Computed values

CrTiS4 (P2/m)
functional: r²SCAN+rVV10
E_form: -1.1 eV/atom

HgC4N2H4Br2 (C2/m)
functional: r²SCAN+rVV10
shear modulus: 6.6 GPa
Young's modulus (Y): 17.8 GPa
Poisson coefficient: 0.34
density: 4.00 g/cc
K: 18.0 GPa
universal anisotropy index A^U: 3.8

YAgAu6 (C2/m)
functional: r2SCAN meta-GGA
Y 4d projected DOS at the Fermi level (states/eV per Y atom): 0.66
Ag 4d projected DOS at the Fermi level (states/eV per Ag atom): 0.044
Au 5d projected DOS at the Fermi level (states/eV per Au atom): 0.083

MgCrSe2 (P4/mmm)
functional: r2SCAN meta-GGA
magnetic moment: 0.0 μB/atom

Hf3Cu2Al7 (R-3m)
functional: r2SCAN meta-GGA
interband imaginary permittivity ε″ at 3 eV: 20
interband imaginary permittivity ε″ at 5 eV: 10

ZnIn2Bi (R3m)
functional: r²SCAN+rVV10
interband imaginary permittivity ε″ at 3 eV: 13
interband imaginary permittivity ε″ at 5 eV: 3.5

Co2As2O7 (Cm)
functional: r²SCAN+U
Co-site V_zz: 8.80 ×10²¹ V/m²
quadrupole asymmetry parameter for cobalt: 0.44
size of the Co NMR quadrupolar coupling C_Q: 89.4 MHz
highest Co NQR frequency: 18.8 MHz

HfZr2Ni4P4 (Pm)
functional: r2SCAN meta-GGA
N(E_F) including spin-orbit coupling: 0.22 per eV per atom
cohesive energy E_c including the spin-orbit interaction: 5.50 eV/atom

V3Mn4Co (P4/mmm)
functional: r2SCAN meta-GGA
interband imaginary permittivity ε″ at 3 eV: 26
interband imaginary permittivity ε″ at 5 eV: 8.9

Ca2Sn2Bi3 (C2/m)
functional: r²SCAN+rVV10
C44: 21.2 GPa
C55: 12.6 GPa
C66: 21.6 GPa
C15: 3.2 GPa
C25: -4.8 GPa
C35: 7.2 GPa

BaPt2Al (R-3m)
functional: r2SCAN meta-GGA
interband imaginary permittivity ε″ at 0.5 eV: 47
interband imaginary permittivity ε″ at 0.75 eV: 31
interband imaginary permittivity ε″ at 1 eV: 27
interband imaginary permittivity ε″ at 1.25 eV: 24
interband imaginary permittivity ε″ at 1.5 eV: 15
interband imaginary permittivity ε″ at 2 eV: 13

Sr7Sn3O2 (Cmmm)
functional: r2SCAN meta-GGA
mean Bader atomic volume of strontium: 20.6 Å3
mean Bader atomic volume of tin: 54.1 Å3
mean Bader atomic volume of oxygen: 16.9 Å3

Ni2TaIn (P4/mmm)
functional: r2SCAN meta-GGA
ratio of absorption cross-section to particle volume for a small sphere suspended in water at wavelengths of 400 to 700 nm: 9.7 μm²/μm³
ratio of absorption cross-section to particle volume for a small sphere suspended in water at wavelengths of 700 to 1350 nm: 6.4 μm²/μm³

Sc4Pd2AuGa (R-3m)
functional: r2SCAN meta-GGA
reflectance at a wavelength of 450 nm: 30 %
reflectance at a wavelength of 550 nm: 37 %
reflectance at a wavelength of 633 nm: 44 %
reflectance at a wavelength of 650 nm: 45 %

Cr3P (I-4)
functional: r2SCAN meta-GGA
magnetic moment: 0.0 μB/atom

SrRh2Si2 (Fddd)
functional: r2SCAN meta-GGA
L* value: 69
a* coordinate in CIELAB color space: -1
color parameter b*: 1
chroma C*: 2

W3MoSe4S4 (P-6m2)
functional: r²SCAN+rVV10
average Bader charge of W: 1.37 e
average Bader charge of Mo: 1.03 e
average Bader charge of Se: -0.54 e
average Bader charge of S: -0.74 e

Nb12IrGa3 (Pmmm)
functional: r2SCAN meta-GGA
ρλ figure of merit along the worst transport axis: 17.1 ×10⁻¹⁶ Ω m²

La6PdCu (I4/mmm)
functional: r2SCAN meta-GGA
N(E_F): 1.04 per eV per atom

Ni9InSb2 (P4/mmm)
functional: r2SCAN meta-GGA
N(E_F): 0.36 per eV per atom

Pb2CuUSe5 (Cmc21)
functional: r²SCAN+rVV10
E_form: -0.8 eV/atom

HfTa2Ru (Immm)
functional: r2SCAN meta-GGA
shear modulus: 99.3 GPa
Young's modulus (Y): 256 GPa
Poisson coefficient: 0.29
density: 15.2 g/cc
K: 204 GPa
universal anisotropy index A^U: 0.07

CoPd4Ag (P4/mmm)
functional: r2SCAN meta-GGA
Co-site V_zz: -4.85 ×10²¹ V/m²
quadrupole asymmetry parameter for cobalt: 0.00
size of the Co NMR quadrupolar coupling C_Q: 49.3 MHz
highest Co NQR frequency: 10.6 MHz
Ag-site V_zz: -1.45 ×10²¹ V/m²
quadrupole asymmetry parameter for silver: 0.00

β-TcCl3
functional: r²SCAN+rVV10
atomic volume: 21 Å³/atom
measured: volume = 21.35 Å³/atom (100 K, diffraction)